First-principles data

Crystal & Space group & Case & measured & Method & Result \\
\hline
β′-AgZn & - & - & C11 = 101.9 GPa (ultrasonic pulse-echo data of Matsuo 1980) & optB88-vdW & D(E) averaged from about 0.2 eV below to about 0.2 eV above EF 0.254 states/eV per atom; average Fermi velocity 14.61 10⁵ m/s; shear modulus (VRH average) 19.18 GPa; VRH Young's modulus 53.62 GPa; C11 91.90 GPa; C12 85.04 GPa \\
SnReS3Te & P3m1 & - & - & PBE+D3(BJ) & D(E) averaged from about 0.2 eV below to about 0.2 eV above EF 0.502 states/eV per atom \\
CsCl-type RhIn & Pm-3m & - & - & PBE & D(E) averaged from about 0.2 eV below to about 0.2 eV above EF 0.589 states/eV per atom; average Fermi velocity 3.942 10⁵ m/s; intraband plasma frequency ωp (isotropic average) 4.800 eV; bulk resistivity × MFP, directional mean 12.38 10⁻¹⁶ Ω m² \\
orthorhombic TiMoAl2 & Pmmm & at 3 gigapascals & - & PBE & D(E) averaged from about 0.2 eV below to about 0.2 eV above EF 0.564 states/eV per atom \\